First-principles data

| formula | symmetry | system | method | remark | atomic volume [Å3/atom] | experimental value |
|---|---|---|---|---|---|---|
| ZnAgAu₂ | P4/mmm | - | MS-B86bl | - | 16.3 | - |
| L12 TiCo3 | Pm-3m | - | PBEsol | - | 11.1 | volume 11.38 Å³/atom (diffraction) |
| antiperovskite PtCr₃N | - | - | PBEsol | not the ground state; doubtful | 10.9 | - |
| ZrCu₂As₂ | P3̄m1 | - | MACE-MPA-0 (machine-learned potential) | - | 17.3 | - |
| Hg₃MgTe₄ | P4̄3m | - | LDA | - | 33.0 | - |
| In₂AgAsS₂ | I4̄m2 | P = 2 GPa | LDA | - | 23.8 | - |
| ZrSc₂N | Immm | - | rev-vdW-DF2 | - | 18.0 | - |
| primitive-mixed CuAu CZTS | - | ε_biax = -2.4% in the (001) plane | HSE06 | - | 19.8 | unstrained Cu2ZnSnS4 (I-4): volume 20.02 Å³/atom (293 K, diffraction) |
| NiYGe | P4/nmm | - | PBEsol | - | 17.9 | - |
| Al₃Ga₂As₂Sb₃ | R3m | P = 1.5 GPa | r2SCAN-L | - | 25.9 | - |
| ZnInScSe₃ | Cmcm | ε_biax = +1% in the (010) plane | PET-OMAD-S (machine-learned potential) | - | 23.8 | - |
| SnGeO₄ | I4̄m2 | - | PET-OMAD-S (machine-learned potential) | - | 12.1 | - |
| RbTlSe | F4̄3m | - | rSCAN | - | 39.4 | - |
| Sn₃NiBa | I4mm | ε_biax = +2% in the (001) plane | SG4 | - | 25.3 | - |
| Ni₂ZrZn | P4/mmm | - | HSE06 | - | 14.2 | - |
| 2H-TaS2 | P63/mmc | -1.5% uniaxial strain along [11-20] | HSE06+D3(BJ) | - | 17.8 | unstrained TaS2 (P63/mmc): volume 19.18 Å³/atom (diffraction) |
| gallium nitride (GaN) | R3m | P = 5 GPa | MACE-MPA-0 (machine-learned potential) | - | 11.3 | GaN (P63mc) at ambient pressure: volume 11.52 Å³/atom (diffraction) |
| AlGaIn₂Sb₄ | P4̄m2 | - | PBEsol | - | 31.7 | - |
| SnAu₂Ni₂Ag | Imm2 | - | HSE06 | - | 16.6 | - |
| Mo₃S₅Te | P31m | - | LDA | - | 18.3 | - |
| RuMn₂Ti₂ | R3̄m | - | r2SCAN+rVV10 | doubtful | 14.6 | - |
| Pt3Zn | I4/mmm | - | LDA | - | 14.4 | Pt3Zn (Pm-3m): volume 14.75 Å³/atom (diffraction) |
| ScY₅N₆ | C2/m | - | PBEsol | - | 13.8 | - |
| Ga5N4As | R3m | - | PET-MAD-S 1.6 (machine-learned potential) | - | 13.2 | - |